Simulation summary

HSE12s gives C_P in Al2Ga4N5P [Cm] (1 in 6) (remark: doubtful: the cells may be in different spin or electronic states, so their differences needn't come from the stated change) a calculated maximum gap around the Fermi energy of 0.479 eV.
GGA-PBEsol gives a neutral Pd interstitial in SrPd4Si2 [P42/mnm] (28-atom cell) a mean density of states in a window of roughly ±0.4 eV centred on EF of 0.395 states/eV per atom.
GGA-PBEsol predicts that V_Ge^{0} (next to 3 Ni and 6 Ti) in NiTiGe [P31m] (27-atom cell, from the pure elements) has a defect formation energy of 3.64 eV.
r²SCAN gives Ta_Ag in φ-In2Ag (1 in 8) a substitution energy E_sub of 1.45 eV.
GGA-PBEsol gives Ag_Mo in MoTiNb2C4 [I-4m2] (1 in 4) a mean density of states in a window of roughly ±0.4 eV centred on EF of 0.416 states/eV per atom.
HSE06 predicts that V_Ru^{0} in CoRuMoTi3 [P4mm] (24-atom cell, from the pure elements) (remark: doubtful: it includes the strain energy of another functional's geometry) has a defect formation energy of 1.03 eV.
r²SCAN predicts that a (101)-oriented CuRh surface [I41/amd] (9.9 Å film) has a surface energy of 2.11 J m⁻².
GGA-PBEsol predicts that a (010)-oriented Na2HOBr surface [P21/m] (7.4 Å film) has a valence band maximum below the vacuum level of 5.71 eV.
optB86b-vdW gives a film with its surfaces parallel to the (100) planes of CuBaSF (about 8 Å thick) an electron affinity χ of 2.09 eV.
r²SCAN gives Ta17VN9 [Cm] a mean density of states in a window of roughly ±0.4 eV centred on EF of 0.372 states/eV per atom.
HSE06 predicts that IrZr3 [Pm-3n] has a mean density of states in a window of roughly ±0.4 eV centred on EF of 0.963 states/eV per atom.
When undoped TaGaO4 (P2/c) is measured, the band gap is 4.61 eV (powder, diffuse reflectance). HISS predicts that Na_Ta in wolframite-type TaGaO4 [P2/c] (1 in 8) has a calculated maximum gap around the Fermi energy of 2.212 eV, a calculated energy gap between occupied and unoccupied states of 0.033 eV, a total spin magnetic moment of the cell of 4 μB and a max. atomic spin moment ms of 0.824 μB.
GGA-PBEsol predicts that a neutral Si vacancy (next to 4 Mo, 1 Nb and 5 Si) in NbMo2Si6 [C222] (36-atom cell, from the pure elements) has a defect formation energy of 2.23 eV.
GGA-PBEsol gives ZnCuLaMg [F-43m] a lowest zone-center optical phonon frequency (negative if imaginary) of 85.61 cm^-1.
HISS+SOC predicts that a (100)-oriented GaIn5Sb6 surface [C2] (20.5 Å film) (remark: doubtful: it includes the strain energy of another functional's geometry) has a surface energy of 0.50 J m⁻².
SOGGA predicts that the (100) surface of Zr2Ni2Sn [P42/mnm] (14.0 Å film) (remark: doubtful: it includes the strain energy of another functional's geometry) has a surface energy of 2.17 J m⁻².
PET-OMAD-S (machine-learned potential) gives V_Sb^{0} (site 3 of 4) in NiFeSb6 [C2/m] (32-atom cell, from the pure elements) a defect formation energy of 2.47 eV.
r²SCAN+SOC predicts that Ru2TaHf3 [P4/mmm] has a mean density of states in a window of roughly ±0.4 eV centred on EF of 0.597 states/eV per atom.
HSE06 predicts that a film with its surfaces parallel to the (11-20) planes of IrLa2Ca (about 8 Å thick (on the ordered crystal's own axes)) has a calculated energy band gap of 0.00 eV.
LDA gives Li_Si in FeSi-type RuSi (1 in 16) (remark: doubtful: it includes the strain energy of another functional's geometry) a substitution energy E_sub of 1.53 eV.
r²SCAN+SOC gives Ge_Si (next to 4 Mo, 3 Si and 3 Ti) in Mo2Ti4Si5 [C2/c] (1 in 20) (remark: doubtful: it includes the strain energy of another functional's geometry) a substitution energy E_sub of 0.50 eV.
HSE06 predicts that a film with its surfaces parallel to the (001) planes of Pd4W (about 8 Å thick, with Ag for the outermost Pd) has a mean density of states in a window of roughly ±0.2 eV centred on EF of 0.740 states/eV per atom.
HSE06 gives V_S^{0} (site 1 of 2) in SnSTe [R3m] (24-atom cell) a mean density of states in a window of roughly ±0.4 eV centred on EF of 0.162 states/eV per atom.
OFR2 gives S_P in Rh9La3P2 [P-3m1] (1 in 4) a mean density of states in a window of roughly ±0.4 eV centred on EF of 0.594 states/eV per atom.
r²SCAN predicts that Cd3Hg4STe6 [P1] has a lattice constant a of 4.585 Å, a unit-cell edge length b of 7.927 Å and a lattice constant c of 13.66 Å.
mBEEF gives O_i^{0} in AlGa5Sb6 [Pmm2] (24-atom cell, from the pure elements) (remark: doubtful: it includes the strain energy of another functional's geometry) a defect formation energy of -2.37 eV.
GGA-PBEsol predicts that LaCuIn [P-62m] has a lowest zone-center optical phonon frequency (negative if imaginary) of 76.98 cm^-1.
PET-OMat-S (machine-learned potential) gives Ti6ZrHfN8 [Fmmm] an enthalpy of formation of -1.76 eV per atom.
r²SCAN+rVV10 predicts that Y_Cr in A15 RhCr3 (1 in 24) (remark: doubtful: the cells may differ in a second way, such as a distortion that only some of them made, so their differences needn't come from the stated change) has a substitution energy E_sub of -3.96 eV.
MGGAC predicts that SrGeV2O8 [C2/m] has a directionally averaged hole effective mass (harmonic mean) of 1.923 m₀.
r²SCAN gives a film with its surfaces parallel to the (010) planes of LaAcS4 (about 8 Å thick (on the ordered crystal's own axes), with Lu for the outermost Ac) a calculated energy band gap of 1.46 eV.
r²SCAN+SOC predicts that LuSc3C3 [Cc] has an electron effective mass m* of 0.22 m₀.